When K substituting for Sr in SrRu2BGe2 (P4/mmm) (1 in 4) is calculated with r2SCAN, the density of states within about 0.4 eV of the Fermi energy is 0.292 states/eV per atom.
When a Pd_Ta center in Ta2O5 (Cmmm, no. 65) (8.33% Pd) is calculated with r2SCAN, the total spin magnetic moment of the cell is 1 Bohr magnetons and the largest local spin magnetic moment μ_spin is 0.313 Bohr magnetons.
Experimentally, Sr3Si2As4 (C2/c) has a volume of 26.78 Å³/atom (diffraction). We ran PBEsol on Sr3Si2As4 (C2/c, no. 15) and found that its cell volume per atom is 26.4 A^3/atom.
We ran r2SCAN on a N_i⁰ center in Hf4TiCrC4 (C2/m, no. 12) (30-atom cell) and found that its greatest distance moved by any host atom is 0.118 Å.